Computed values

compound & symmetry & case & theory & theoretical electronic band gap [eV] & experimental value \\
\hline
O8STe3Y8 & P4/mmm & under 4 GPa & PBE & 1.1 & - \\
GaSe & - & free-standing 2D crystal & PBEsol & 2.1 & - \\
Re2ScTaV2 & Imm2 & - & PBEsol & 0.0 & - \\
lonsdaleite (C) & P63/mmc & - & GW (G0W0@PBE) & 4.5 & C (diamond, Fd-3m): band gap 5.6 eV (0 K) \\
Ba2BiNbO6 & Pmm2 & - & HSE06@PBE & 2.7 & Ba2BiNbO6 (double perovskite, R-3): band gap 2.8 eV (film, 300 K, UV-vis-NIR absorption) \\
S5SeZn6 & P3m1 & -2% isotropic strain within the (0001) plane & HSE06@PBE & 2.7 & - \\
ZnGeN2 & R3m & - & B3LYP & 1.0 & ZnGeN2 (Pna21): band gap 3.2 eV \\
K5AgSe3 & P-62m & - & HSE06@PBE & 1.9 & - \\